DFT results

## GaYBN<sub>3</sub> (space group P3m1, #156)
PET-OMAD-S (machine-learned potential) results
volume: 11.5 A^3/atom

## ScAl<sub>3</sub>O<sub>6</sub> (space group Cm, #8), (100) biaxial strain, ε = +1.2%
GGA-PBEsol results
volume: 10.5 A^3/atom

## CdZnO2 (space group P-4m2)
DFT-LDA results
volume: 13.5 A^3/atom

## ordered Sn<sub>0.5</sub>Ge<sub>0.5</sub>O<sub>2</sub> (space group Pmn2<sub>1</sub>, #31), (001) biaxial strain, ε = -0.8%
rigid-ion Morse (force field) results
volume: 10.6 A^3/atom

## ε-zirconium dihydride (space group I4/mmm, #139), P = 12 GPa
GGA-PBEsol results
volume: 8.3 A^3/atom
observed: ZrH2 (I4/mmm) at ambient pressure: volume 9.13 Å³/atom (diffraction)

## InS (space group I4/mcm)
GGA-PBE results
volume: 26.5 A^3/atom
observed: InS (Pnnm): volume 23.29 Å³/atom (diffraction)

## ordered PbS<sub>0.2</sub>Se<sub>0.8</sub> (space group Immm, #71)
PET-OMat-S (machine-learned potential) results
volume: 29.4 A^3/atom

## KLaTi<sub>2</sub>O<sub>6</sub> (space group I-42m, #121), (001) biaxial strain, ε = +1.5%
PET-OMat-S (machine-learned potential) results
volume: 12.4 A^3/atom

## PdNi<sub>6</sub>In<sub>5</sub> (space group Imm2, #44), (001) biaxial strain, ε = -1%
SevenNet-l3i5 (machine-learned potential) results
volume: 16.9 A^3/atom

## Al2PSb (space group R3m), -1.6% biaxial strain in the (0001) plane
GGA-PBE results
volume: 24.8 A^3/atom

## ordered Ga<sub>0.625</sub>Al<sub>0.375</sub>N (space group P3m1, #156)
GGA-PBEsol results
volume: 11.0 A^3/atom

## LaScSi<sub>2</sub>O<sub>7</sub> (space group C2, #5), (010) biaxial strain, ε = +1.6%
PET-MAD-S 1.6+D3(BJ) (machine-learned potential) results
volume: 12.8 A^3/atom

## MoCoSi (space group Amm2, #38), +1.5% [001] uniaxial strain
PET-OMAD-S (machine-learned potential) results
volume: 12.1 A^3/atom

## SnAlS2F (space group P4/mmm)
GGA-PBEsol results
volume: 16.7 A^3/atom

## ZrSi<sub>3</sub>C<sub>2</sub>Ge<sub>2</sub> (space group P3m1, #156)
rVV10 results
volume: 15.7 A^3/atom

## HfTiNO (space group R3m, #160)
GGA-PBEsol results
volume: 10.5 A^3/atom

## B2 ScRu (space group Pm-3m)
GGA-PBE results
volume: 16.6 A^3/atom
observed: volume 16.43 Å³/atom (diffraction)

## WMoC2 (space group Pmm2), +1.6% uniaxial strain along [010]
SevenNet-0 (machine-learned potential) results
volume: 10.6 A^3/atom

## ordered Sn<sub>0.5</sub>Ge<sub>0.5</sub>Bi<sub>2</sub>S<sub>4</sub> (space group C2/m, #12)
rVV10 results
volume: 25.9 A^3/atom

## rock-salt tin(II) telluride
PET-OMat-S (machine-learned potential) results
volume: 32.8 A^3/atom
observed: volume 31.45 Å³/atom (diffraction)

## GaBN<sub>2</sub> (space group P-6m2, #187)
DFT-LDA results
volume: 12.2 A^3/atom

## A15 Mo<sub>3</sub>Ga
r²SCAN results
volume: 15.1 A^3/atom
observed: volume 15.06 Å³/atom (30 K, diffraction)

## Na3VO4 (space group I-42m)
SevenNet-l3i5 (machine-learned potential) results
volume: 15.5 A^3/atom

## AlVRe<sub>2</sub> (space group F-43m, #216), -1.5% [001] uniaxial strain
CHGNet 0.3.0 (machine-learned potential) results
volume: 14.3 A^3/atom

## CoNi<sub>3</sub>Ge<sub>2</sub>Si<sub>2</sub> (space group Pm, #6)
GGA-PBEsol results
volume: 12.3 A^3/atom

## vacancy-ordered double perovskite cesium hafnium iodide
r²SCAN results
volume: 45.6 A^3/atom
observed: volume 43.46 Å³/atom (diffraction)

## ordered In<sub>0.5</sub>Ga<sub>0.5</sub>S<sub>0.5</sub>Se<sub>0.5</sub> (space group R3m, #160)
r²SCAN+D3(BJ) results
volume: 25.4 A^3/atom

## ZrTi3O8 (space group P-4m2), +3% uniaxial strain along [001]
rigid-ion Morse (force field) results
volume: 12.4 A^3/atom

## HfTi3O8 (space group P-4m2)
PET-MAD-S 1.6 (machine-learned potential) results
volume: 12.0 A^3/atom

## In4PAs3 (space group I-42m)
PET-OMAD-S (machine-learned potential) results
volume: 27.5 A^3/atom

## Fe<sub>5</sub>Co<sub>2</sub>Pt<sub>2</sub>Ni (space group P4/mmm, #123), -2% [110] uniaxial strain
SevenNet-l3i5 (machine-learned potential) results
remark: doubtful: it relaxed to a cell whose proportions differ from the given one's by over 8%
volume: 12.2 A^3/atom

## tantalum ditelluride (space group P6<sub>3</sub>/mmc, #194)
PBE+D3(BJ) results
volume: 25.6 A^3/atom
observed: TaTe2 (C2/m): volume 26.32 Å³/atom (diffraction)